Q: What does PET-MAD-S 1.6 (machine-learned potential) give for zinc-blende GaSb (F-43m) (at 4 GPa)?
A: The average volume per atom is 27.0 Å3/atom.

Task: estimate the r2SCAN result for tetragonal NbRu2Al (#123).
Answer: average volume per atom 14.6 Å3/atom
As measured, NbRu2Al (Fm-3m) has a volume of 14.43 Å³/atom (diffraction).

Q: What does PBE give for CsCl-type RuSi (#221) (-1.5% [110] uniaxial strain)?
A: The average volume per atom is 12.6 Å3/atom.

Q: What does Stillinger-Weber (force field) give for ZnTe (F-43m) (-0.8% biaxial strain in the (001) plane)?
A: The average volume per atom is 28.2 Å3/atom.
Experiment gives unstrained ZnTe (F-43m) a volume of 28.08 Å³/atom (diffraction).

Q: What does PBEsol give for Zr3TiC4 (Pm-3m)?
A: The average volume per atom is 12.1 Å3/atom.

Q: What does PBE give for cubic Ta (#229)?
A: The average volume per atom is 18.3 Å3/atom.
As measured, it has a volume of 18.06 Å³/atom (diffraction).

Q: What does LDA give for half-Heusler TiPdGe?
A: The average volume per atom is 16.5 Å3/atom.
In experiments on TiPdGe (P-62m), the volume is 15.52 Å³/atom (293 K, diffraction).

Task: estimate the vdW-DF-cx result for hexagonal Pd2AgSn (#187).
Answer: average volume per atom 19.1 Å3/atom

Q: What does Stillinger-Weber (force field) give for tetragonal ordered CdS0.5Te0.5 (#115) ((001) plane strained biaxially by +1.5%)?
A: The average volume per atom is 29.6 Å3/atom.

Task: estimate the GFN1-xTB (tight binding) result for zinc-blende AlAs (F-43m).
Answer: average volume per atom 21.7 Å3/atom
In the lab, it shows a volume of 22.67 Å³/atom (diffraction).

Q: What does PBEsol give for trigonal InAl2N3 (#156)?
A: The average volume per atom is 12.1 Å3/atom.

Q: What does PBEsol give for trigonal HfTi2CN2 (#156)?
A: The average volume per atom is 10.3 Å3/atom.

Q: What does rev-vdW-DF2 give for orthorhombic BN (#42) (external pressure of 4 GPa)?
A: The average volume per atom is 8.3 Å3/atom.
Experiment gives BN (F-43m) at ambient pressure a volume of 5.91 Å³/atom (diffraction).

Q: What does PBEsol+SOC give for NiAs-type PtSn?
A: The average volume per atom is 20.0 Å3/atom.
In experiments on it, the volume is 19.78 Å³/atom (diffraction).

Q: What does PBEsol give for trigonal B2NP (#156)?
A: The average volume per atom is 8.7 Å3/atom.

Q: What does SevenNet-l3i5 (machine-learned potential) give for Nb3In (Pm-3n)?
A: The average volume per atom is 19.0 Å3/atom.
Experiment gives Nb3In (Pm-3n) a volume of 18.64 Å³/atom (diffraction).

Task: estimate the PBEsol result for H-phase Ti2CS.
Answer: average volume per atom 12.1 Å3/atom
When it is measured, the volume is 12.49 Å³/atom (diffraction).

Q: What does LDA give for tetragonal MgZn2O3 (#139) (-1.5% [001] uniaxial strain)?
A: The average volume per atom is 9.3 Å3/atom.

Task: estimate the MACE-MPA-0 (machine-learned potential) result for tetragonal Pt2Si (#139) ((001) plane strained biaxially by +0.5%).
Answer: average volume per atom 15.7 Å3/atom
In the lab, unstrained Pt2Si (I4/mmm) shows a volume of 15.49 Å³/atom (diffraction).

Q: What does PET-OMat-S+D3(BJ) (machine-learned potential) give for brucite MgH2O2 (#164) ((0001) plane strained biaxially by +1%)?
A: The average volume per atom is 8.0 Å3/atom.
Experiment gives unstrained MgH2O2 (P-3m1) a volume of 8.15 Å³/atom (diffraction).

Q: What does PET-MAD-S 1.6+D3(BJ) (machine-learned potential) give for cubic Ca3PCl3?
A: The average volume per atom is 25.8 Å3/atom.
Measurements on it find a volume of 26.22 Å³/atom (diffraction).

Task: estimate the vdW-DF2 result for Na (Im-3m) (-1% biaxial strain in the (110) plane).
Answer: average volume per atom 35.2 Å3/atom
Measurements on unstrained Na (Im-3m) find a volume of 37.98 Å³/atom (78 K, diffraction).

Q: What does MACE-MPA-0 (machine-learned potential) give for cubic Na2S?
A: The average volume per atom is 23.7 Å3/atom.
Experiment gives Na2S (Fm-3m) a volume of 23.39 Å³/atom (diffraction).

Task: estimate the PBE result for oldhamite (CaS) (external pressure of 3 GPa).
Answer: average volume per atom 22.2 Å3/atom
Measurements on CaS (Fm-3m) at ambient pressure find a volume of 23.03 Å³/atom (diffraction).